Simulation summary

Ga2AgSc2 (#12), (0 1 0) slab, film 8.5 angstroms in thickness / HSE06 / computed band gap: 0.0 eV
RhLaSi (#198), (0 0 1) slab, film 12.7 angstroms in thickness / LDA / work function: 3.6 eV
Hf3Si2 (P4/mbm), Al substituting for Si, 1 in 12 / r²SCAN / substitution energy: 1.2 eV
Al4Cu3Pt (#229) / PBEsol / reflectance at 589 nm: 69.09 % / refractive index at 589 nm: 2.954 / extinction coefficient at 589 nm: 4.753 / extinction coefficient at 193 nm: 2.058
AlPd2Y2 (#127), (1 0 1) slab, film 11.7 angstroms in thickness / r2SCAN+SOC / work function: 3.2 eV
Al5ScN6 (#157), neutral Va_Al defect (site 2 of 2), 36 atoms per supercell / CAM-B3LYP / computed gap between filled and empty levels: 3.836 eV / net spin moment of the cell: 3 μB / largest spin moment on one atom: 0.618 μB
YNi4Sb2 (P42/mnm), neutral Y vacancy, 28-atom cell / PBEsol+DMFT / largest lasting moment of a d shell in the paramagnet: 0.119 μB / largest instantaneous moment of a d shell: 0.997 μB
CuF3 (C2/m) / r2SCAN+D4 / volume: 12 Å³/atom
Ni7Sc3P4 (#12), neutral Va_Ni defect (site 1 of 4), 28 atoms per supercell / HSE06 / density of states within about 0.4 eV of the Fermi level: 0.403 states/eV per atom
Ru11Rh3 (P3m1) / HSE06 / density of states within about 0.4 eV of the Fermi level: 0.708 states/eV per atom / shear modulus (Hill average): 182.2 GPa / Young's modulus (Hill average): 465.5 GPa / elastic constant C11: 616.4 GPa / elastic constant C12: 229.3 GPa / elastic constant C13: 190.2 GPa
AlSc2P3 (#21) / r²SCAN (remark: doubtful) / mean electron mass: 2.36 m_e
CuPd2Sc (#123), Zn_Cu defect, 1 of 8 replaced / HSE06 / density of states within about 0.4 eV of the Fermi level: 0.332 states/eV per atom
GdNaSe2 (#166), (11-20) slab, film 4.1 angstroms in thickness / PBEsol+D3(BJ)+U+SOC / electron affinity: 2.9 eV
Sn3Ge3Si4 (Cm), P substituting for Ge (next to 1 Ge, 1 Si and 2 Sn), 1 in 9 / HSE06 (remark: doubtful: it includes the strain energy of another functional's geometry) / substitution energy: 0.6 eV
Ir2La3 (#148) / r2SCAN+SOC / density of states within about 0.4 eV of the Fermi level: 0.761 states/eV per atom
CoV, (110) film, about 10 Å thick, with Cu for the outermost Co / PBEsol / work function: 4.8 eV
MgTiCu4In2 (P4/mmm), neutral Cu vacancy, 32-atom cell, from the pure elements / r²SCAN / defect formation energy: 0.3 eV
CoFe3 (#129) / PBEsol+DMFT / largest lasting moment of a d shell in the paramagnet: 2.162 μB / largest instantaneous moment of a d shell: 2.538 μB
Sn2AuCo3 (#164), (10-10) slab, film 3.7 angstroms in thickness / PBEsol / net moment: 0.8 μB/atom
Mg2Si (#189) / r²SCAN / volume: 19 Å³/atom; vs expt.: Mg2Si (Fm-3m): volume = 21.22 Å³/atom (diffraction)
Cu2Au3 (#12), (0 0 1) slab, film 13.4 angstroms in thickness / PBEsol / surface energy: 1.3 J/m2; vs expt.: Cu0.4Au0.6 (alloy): mean surface energy = 0.91 J/m² (1123 K)
FeLa2LiO6 (#148), W_Fe defect, 1 of 4 replaced / HSE06 (remark: not the ground state; doubtful: the run may have ended in a false, metastable or unconverged electronic or spin state) / computed widest gap near the Fermi level: 1.598 eV / computed gap between filled and empty levels: 0.541 eV / net spin moment of the cell: 8 μB / largest spin moment on one atom: 2.516 μB
CuAgFeO4 (#74), neutral Va_Ag defect, 28 atoms per supercell / r²SCAN / density of states within about 0.4 eV of the Fermi level: 0.279 states/eV per atom / spin polarisation near the Fermi level: -49.71 % / net spin moment of the cell: 9 μB / largest spin moment on one atom: 2.263 μB
Ni2W (#71), (1 1 0) slab, film 6.4 angstroms in thickness / HISS / computed band gap: 0.0 eV
GaP, Pd_Ga defect, 1 of 27 replaced / PBEsol (remark: doubtful) / computed widest gap near the Fermi level: 0.875 eV; vs expt.: undoped GaP (F-43m): band gap = 2.26 eV (300 K)
Ta4Hf4Te3Se (#107) / HSE06+D3(BJ) / density of states within about 0.4 eV of the Fermi level: 0.446 states/eV per atom / energy of mixing from HfTaSe and HfTaTe in the P4/nmm structure: 8.163 meV/atom
HfUCsTe5 (#51) / PET-OMat-S (machine-learned potential) / bulk modulus: 15 GPa
VTa3Se10 (#6) / LDA (remark: doubtful: it includes the strain energy of another functional's geometry) / energy of formation: -0.3 eV/atom
AuRu2Sc3 (#123), (1 1 0) slab, film 9.2 angstroms in thickness / HISS / computed band gap: 0.0 eV
paratellurite (TeO2), Mo_Te defect, 25% Mo substitution / HSE06 / lattice constant a: 5.051 Å / lattice constant c: 6.887 Å / mean distance from the doped site to its 4 nearest neighbours: 1.960 Å / change in volume per atom: -4.818 %
Zn2Cd3Se2Te3 (#44), (0 1 0) slab, film 8.7 angstroms in thickness / r2SCAN+rVV10 / surface energy: 0.4 J/m2
RbCl (R3m), Se substituting for Cl (site 2 of 2), 1 in 14 / PBEsol / substitution energy: 3.4 eV